FeGe2 (I4/mcm) by PBE+D3 -> energy of formation -0.16 eV/atom
rock-salt BaO (Fm-3m) by rev-vdW-DF2 -> lattice constant a 5.530 Å; vs lab value: a = 5.523 Å (face-centred cubic)
Cs2KMnF6 (Fm-3m) by r2SCAN meta-GGA -> volume 18.4 Å³/atom
wolframite-type MgMoO4 by r²SCAN+D3 -> static permittivity 14.2; vs lab value: MgMoO4 (C2/m): static permittivity = 7.07 (ceramic, microwave frequency)
pyrochlore La2Hf2O7 by revPBE+D3 (remark: the highest polar mode's) -> TO phonon at Γ 488 cm⁻¹
cubic EuF2 by vdW-DF-cx -> lattice constant a 5.791 Å; vs lab value: a = 5.836 Å (fluorite)
3R-AgInO2 by DFT (PBEsol) -> lattice constant a 3.283 Å, lattice constant c 18.815 Å; vs lab value: a = 3.277, c = 18.887 Å (3-layer polytype, powder XRD)
olivine LiNiPO4 by r²SCAN+rVV10 (remark: the highest polar mode's) -> TO phonon at Γ 1135 cm⁻¹